Calculated properties

rev-vdW-DF2 run on orthorhombic CClF3 (Cmc21) finished: E_f = -1.5 eV per atom
DFT (r2SCAN) run on Li2BeSiO4 (Pc) finished: atomic volume = 9 Å^3/atom [experiment: volume 8.88 Å³/atom (diffraction)]
r²SCAN+U run on orthorhombic O3V2 (Ibca) (remark: the magnetic order is undecided) finished: maximum magnetic moment on an individual atom = 1.54 μ_B, saturation magnetization = 0.00 T, FM stabilisation energy against the most favourable competing order = -3 meV per magnetic atom [experiment: O3V2 (monoclinic, C2/c): ordered moment 1.2 μB (for V, antiferromagnetic phase)]
DFT (r2SCAN) run on orthorhombic Ga2MoTi3 (Cmmm) finished: total magnetic moment per atom = 0.0 μB per atom
r²SCAN+rVV10 run on β-O3Te finished: E_f = -1.0 eV per atom [experiment: formation enthalpy -348 kJ/mol (298 K)]
DFT (r2SCAN) run on orthorhombic Al2MgN4Si (Pmn21) finished: modulus of elasticity in shear = 123 GPa, elastic modulus (E) = 306 GPa
an optimally tuned hybrid (PBE-based, from HSE06's permittivity, with a spin-orbit correction) run on NaCuO2 (C2/m), permittivity: HSE06 finished: calculated difference between the minimum direct gap and the fundamental gap with the optimally tuned hybrid functional = 0.37 eV
DFT (r2SCAN) run on cubic Mo6SiZn (100) surface (Pm-3) finished: E_surf = 2.9 J/m²